Calculated properties

[rigid-ion Morse (force field)] Ba3MnO4 [No. 167] (remark: doubtful: it relaxed to a cell whose proportions differ from the given one's by over 8%): lowest optical phonon at the zone centre (negative if imaginary) = -25.02 cm⁻¹
[r2SCAN+D3(BJ)-ATM] rubidium tetrathioarsenate [No. 217]: lowest optical phonon at the zone centre (negative if imaginary) = 48.59 cm⁻¹, mean electronic relative permittivity = 3.460, long-wavelength refractive index (mean over directions) = 1.860, birefringence (extraordinary less ordinary index) = 0.000
[DFT (PBEsol)] AlGaN2 [No. 156], -2.4% uniaxial strain along [0001]: lowest optical phonon at the zone centre (negative if imaginary) = 184.3 cm⁻¹, mean electronic relative permittivity = 5.081, long-wavelength refractive index (mean over directions) = 2.254, birefringence (extraordinary less ordinary index) = 0.021; vs observed: Al0.5Ga0.5N (alloy, P63mc): electronic permittivity 4.4 (film, in the basal plane, infrared ellipsometry)
[PET-OMat-S (machine-learned potential)] Pt2NiCu5 [C2/m]: lowest optical phonon at the zone centre (negative if imaginary) = -64.89 cm⁻¹